[DFT-PBEsol] Hg4BeSe3TeS (No. 5): volume = 26.4 Å³/atom
[PET-OMat-S (machine-learned potential)] Ni3CoB4 (No. 6): volume = 8.0 Å³/atom
[DFT-r2SCAN] Ti5S4 (No. 87): volume = 16.5 Å³/atom
[DFT-r2SCAN] Si4CGe3 (Pmm2): volume = 18.0 Å³/atom
[DFT-PBEsol] ordered ScPtPdZn0.5Cd0.5 (No. 115): volume = 16.0 Å³/atom
[PET-MAD-S 1.6 (machine-learned potential)] ZnRhIrSi (No. 216): volume = 12.9 Å³/atom
[DFT-r2SCAN] WSr2O5 (No. 5): volume = 17.4 Å³/atom
[PET-OMAD-S (machine-learned potential)] ordered Mg0.5Hg0.5Cu4P2 (No. 12): volume = 14.2 Å³/atom
[DFT-r2SCAN] IrMnSi2 (No. 12): volume = 11.8 Å³/atom
[DFT-PBEsol] TiGaAlO5 (No. 36): volume = 10.7 Å³/atom
[DFT-HSE06] SrHOI (Pnma): volume = 22.6 Å³/atom
[PET-OMat-S (machine-learned potential)] Ru2HoGe2 (No. 139): volume = 17.8 Å³/atom
[HSE06+D3] ZnTeMoO6 (No. 18): volume = 13.2 Å³/atom [expt.: volume = 13.16 Å³/atom (293 K, diffraction)]
[BEEF-vdW] ordered YTe0.25S0.75 (No. 65): volume = 23.4 Å³/atom
[rev-vdW-DF2] ZnGa2S4 (Cm): volume = 20.2 Å³/atom
[DFT-HSE06] BiLuO4 (No. 88): volume = 12.7 Å³/atom